## copper bismuth selenide (CuBiSe2) in R3m
PET-OMat-S (machine-learned potential) results
elastic constant C11: 71.33 GPa
elastic constant C12: 33.02 GPa
elastic constant C13: 2.37 GPa
elastic constant C33: 5.42 GPa
elastic constant C44: -0.12 GPa

## intermetallic ZnIr2Sn2 in P-3m1, at the lattice parameters of MgIr2Sn2
HSE06 hybrid DFT results
density of states within about 0.2 eV of the Fermi level: 0.326 states/eV per atom

## Mg2SSe in R-3m, (0001) plane strained biaxially by -1%
PET-OMAD-S+D3(BJ) (machine-learned potential) results
volume: 17.8 Å³/atom

## YZnSn2 in P4/nmm, -0.5% biaxial strain in the (001) plane
DFT (PBEsol) results
density of states within about 0.2 eV of the Fermi level: 0.409 states/eV per atom
energy relative to the unstrained cell: 0.429 meV/atom
mean in-plane stress, positive in tension: -0.648 GPa

## barium hafnium antimonide (BaHfSb2) in R-3m
DFT (PBEsol) results
energy of formation: -0.76 eV/atom

## Ba3Hf3Sb2P4 in P-1
DFT (PBEsol) results
bulk modulus: 67 GPa

## intermetallic Rh2In2Sn in P-3m1
GAM results
energy of formation: -0.41 eV/atom

## calcium molybdenum oxide (Ca3MoO6) in R-3
HSE12s results
mean electron mass: 1.73 m_e

## InGaAs2 in Cm, -0.75% biaxial strain in the (001) plane
DFT-LDA results
theoretical band gap: 0.00 eV
lab value: Ga0.5In0.5As (alloy, F-43m): band gap 0.72 eV (polycrystal, 300 K, direct, n = 5e16 to 2.5e18 cm-3, photoconductivity)

## ZnPdNiIn in F-43m
HSEsol results
theoretical band gap: 0.00 eV

## CuAl2Se3I in Cm
HSE12s+SOC results
theoretical smallest direct gap: 2.564 eV

## intermetallic Ni3In in Pm-3m
r2SCAN meta-GGA results
lowest optical phonon at the zone centre (negative if imaginary): 137.9 cm⁻¹

## Pb2Ca2IBr7 in Cm
HSE06+D3(BJ) results
lowest optical phonon at the zone centre (negative if imaginary): 20.67 cm⁻¹

## A15 Mo3Sn in Pm-3n
DFT (PBEsol) results
density of states within about 0.2 eV of the Fermi level: 0.549 states/eV per atom

## CaCu2SiS4 in I-42m
r2SCAN meta-GGA results
volume: 19.6 Å³/atom

## Al4SiC4 in P63mc, +1% uniaxial strain parallel to [1-100]
MS2 results
volume: 11.3 Å³/atom
lab value: unstrained Al4SiC4 (P63mc): volume 11.20 Å³/atom (298 K, diffraction)